When La3S4 (space group I-43d) is calculated with optB86b-vdW, the bulk modulus is 82 GPa. Experiment gives it a bulk modulus of 74 GPa.

We ran revPBE+D3 on K3GdF6 (space group No. 14) and found that its unit cell dimension a is 6.442 Å, its cell length b is 6.698 Å, its c-axis lattice parameter is 11.144 Å and its β is 124.37 deg. In the lab, it shows a = 6.376, b = 6.592 Å (single crystal, single-crystal X-ray diffraction, on the paper's own axes).

When stannite Cu2CoSnS4 is calculated with optB88-vdW (remark: in its own antiferromagnetic order), the net magnetization is 0.00 μ_B/atom.

We ran r2SCAN+D3 on orthorhombic BaI2 and found that its unit cell dimension a is 8.909 Å, its cell length b is 5.296 Å and its c-axis lattice parameter is 10.712 Å. Measurements on it find a = 8.922, b = 5.304, c = 10.695 Å (quoted from Brackett et al., on the paper's own axes).